tetragonal indium metal (In) (space group I4/mmm), body-centred tetragonal structure
functional: r2SCAN meta-GGA
remark: in r2SCAN the structure is unstable, or nearly so, even before it's strained
unit-cell parameter a: 3.227 Å
unit-cell edge length c: 5.043 Å
measured: a = 4.59, c = 4.94 Å (tetragonal, face-centred cell)

zincblende ZnO with 8.33% Mg cation substitution, stress-free, one quasi-random Zn44Mg4O48 cell
functional: r²SCAN+rVV10
remark: not checked against measurements
a lattice parameter: 4.540 Å

cubic LiIrAl2 (space group Fm-3m)
functional: RPBE
unit-cell parameter a: 6.0797 Å
measured: a = 6.006 Å (diffraction)

Ruddlesden-Popper phase Ba3Sn2O7, stress-free, space group I4/mmm, the ideal Ruddlesden-Popper cell's axes a ≤ b
functional: DFT-LDA
remark: this method missed its lab check
unit cell parameter a: 4.100 Å
unit-cell edge length b: 4.100 Å
cell parameter along the c axis: 21.212 Å
cell volume per formula unit: 178.29 Å³

SrTiO3–CaZrO3 perovskite superlattice with (110) orientation, 1 and 1 cation planes in turn, stress-free, space group Ccc2, pseudocubic axes a ≤ b
functional: r²SCAN+rVV10
remark: not checked against measurements
unit cell parameter a: 3.931 Å
unit-cell edge length b: 3.931 Å
cell parameter along the c axis: 4.056 Å
cell volume per formula unit: 62.69 Å³
mean interoctahedral B–X–B bond angle: 153.3 deg
max(abs(α − 90°), abs(β − 90°), abs(γ − 90°)): 0.1 deg

Na and Al co-doped wurtzite ZnO (4.17% and 4.17% of cation sites, respectively), stress-free, one quasi-random Zn44Na2Al2O48 cell
functional: r²SCAN+rVV10
remark: not checked against measurements
a lattice parameter: 3.229 Å
unit-cell edge c: 5.198 Å

anatase TiO2 with 2 Dy for Ti and 1 O vacancy in 8 formula units, lowest arrangement found, stress-free, space group P1, the ideal anatase cell's axes a ≤ b
functional: r²SCAN+rVV10
remark: not checked against measurements; the anatase cell is probably only metastable; the anatase cell is partly reconstructed
unit cell parameter a: 3.589 Å
unit-cell edge length b: 3.762 Å
cell parameter along the c axis: 10.633 Å
cell volume per formula unit: 35.74 Å³
max(abs(α − 90°), abs(β − 90°), abs(γ − 90°)): 4.1 deg

a random fcc Al0.917Ga0.083 alloy
functional: r2SCAN meta-GGA
a0: 4.001 Å
mean first-neighbor Al-Al distance: 2.828 Å
average Al-Ga bond length: 2.837 Å
mean first-neighbor Ga-Ga distance: 2.862 Å